compound, space group, case, theory, remark, result, expt.
rock salt potassium iodide, -, at 3 GPa, r²SCAN+D3(BJ), -, theoretical electronic band gap 5.0 eV, "KI (B1 (NaCl-type), Fm-3m) at ambient pressure: band gap 6.2 eV"
BaCaTi2O6, Amm2, -, r2SCAN, -, electron effective mass 0.72 m_e, -
SnWO5, Pm, +1% biaxial strain in the (001) plane, PBEsol, doubtful, harmonic mean of the directional hole effective masses 2.117 m_e, -
TiPdSi2, Pmn21, -4.5% biaxial strain in the (001) plane, PBE, -, volume per atom 14 Å^3/atom, -
cubic perovskite barium bismuth oxide, -, -, r2SCAN, doubtful: it includes the strain energy of another functional's geometry, energy relative to the C2/m phase 25.98 meV atom⁻¹, -
ZrHfSi2, Pmmm, -, revPBE, -, mean density of states in a window of roughly ±0.2 eV centred on EF 0.460 states/eV per atom; mean Fermi velocity ⟨vF⟩ 4.169 10⁵ m/s, -
Ta2Nb3VN6, P3m1, -, PBEsol, -, theoretical electronic band gap 0.0 eV, -
Ir3RhAl4, Im-3m, -, PBE, -, enthalpy of formation -1.0 eV atom⁻¹, -
PdPtNi6, P4/mmm, -, PET-OMat-S (machine-learned potential), -, frequency of the lowest Γ-point optical mode (negative values denote imaginary frequencies) 107.4 1/cm, -
Li5SbO5, C2/m, -3% uniaxial strain along [001], PBEsol, without LO-TO splitting, highest-frequency Γ mode without LO–TO splitting 708 1/cm, -
Sn7Ge2Si7, P3m1, at 2 GPa, r2SCAN, -, mean density of states in a window of roughly ±0.4 eV centred on EF 0.135 states/eV per atom, -
In2Ga2P3F3, R3, -, PET-MAD-S 1.6 (machine-learned potential), -, volume per atom 21 Å^3/atom, -
KRuMnAs2, I-4m2, -, PBEsol, -, magnetic moment per atom 0.5 μB per atom, -
Ga3As2Sb, Cm, -, PBE, -, "unit-cell parameter a 21.69 Å; b 4.183 Å; lattice parameter c 7.239 Å; theoretical density 5.155 g/cm3; mean NN distance 2.520 Å; ∠(a, c) of the conventional cell 109.4 deg", -
NbZrVN3, Fmm2, -, PBE, -, theoretical density 7.075 g/cm3; mean NN distance 2.108 Å; unit-cell parameter a 4.423 Å; b 4.424 Å; lattice parameter c 13.29 Å; ⟨d⟩ from the V site to its 6 NNs 2.211 Å, -
MgZnGe2O6, R3, at 6 GPa, PBE0@PBE, -, theoretical minimum direct band gap 6.045 eV, -
ScGe2SbS5, P3m1, -, LDA, -, harmonic mean of the directional hole effective masses 0.407 m_e, -
ScAl3O6, Cm, -, PBE, -, theoretical electronic band gap 3.4 eV, -
Ba3SeTe2, P-6m2, on the lattice of Pb3SeTe2, PBEsol, -, VRH shear modulus G 18.01 GPa; Hill-averaged Young's modulus 50.21 GPa; elastic stiffness coefficient c11 83.85 GPa; elastic stiffness coefficient c12 75.55 GPa; elastic stiffness coefficient c13 71.97 GPa, -
PdAu, R-3m, -1% biaxial strain in the (10-10) plane, PET-OMAD-S (machine-learned potential), -, volume per atom 16 Å^3/atom, -
Hf3Zr2N5, R-3m, -, PET-OMAD-S (machine-learned potential), -, bulk elastic modulus 255 GPa, -
Cd2I3Cl, R-3m, "+1.6% biaxial strain in the (0001) plane, other dimensions held", PBE+D3(BJ), -, ε(0) 10, -
cubic double perovskite Sr2GaSbO6, -, -, HSE06, -, theoretical electronic band gap 2.8 eV, "Sr2GaSbO6 (I4/m): band gap 3.52 eV (powder, 295 K, diffuse reflectance)"
RuCo2Ni2Si10, I4mm, -1.5% biaxial strain in the (001) plane, PBEsol, -, mean density of states in a window of roughly ±0.4 eV centred on EF 0.283 states/eV per atom; elastic strain energy 3.362 meV atom⁻¹; mean biaxial stress (tension positive) -2.760 GPa, -